Simulation summary

formula & space group & system & functional & volume [Å³ per atom] & experimental value \\
\hline
InGaAl4P2Bi4 & Cm & - & HSE06 & 28.5 & - \\
tetragonal Cs2Sr2PBi & No. 99 & - & r²SCAN+D3(BJ)+SOC & 43.5 & - \\
orthorhombic rubidium sodium hydride (RbNa2H3) & No. 71 & +0.75% uniaxial deformation along [001] & PBEsol & 18.1 & - \\
hexagonal titanium aluminum carbide (TiAlC2) & No. 187 & - & optB88-vdW & 11.8 & - \\
cubic Ti-Cu compound Ti3Cu & No. 223 & - & r2SCAN & 15.4 & Ti3Cu (P4/mmm): volume 15.53 Å³/atom (diffraction) \\
tetragonal LaGaO2S & No. 99 & - & HSE06+D3 & 16.6 & - \\
cubic cesium mercury selenide (Cs2HgSe) & No. 225 & - & SevenNet-0 (machine-learned potential) & 40.5 & - \\
tetragonal Ta-Zr compound Ta3Zr5 & No. 123 & - & AM05 & 20.2 & - \\
Cd3Zn2Se4Te & Cm & at 2 GPa & PBEsol & 25.8 & - \\
MgCd3S4 & C2/m & - & LDA & 18.7 & - \\
trigonal In4Al2P3As3 & No. 156 & under an applied pressure of 4 GPa & PBE0 & 23.8 & - \\
trigonal sodium thallium gold telluride (NaTlAu2Te2) & No. 164 & - & r2SCAN & 28.4 & - \\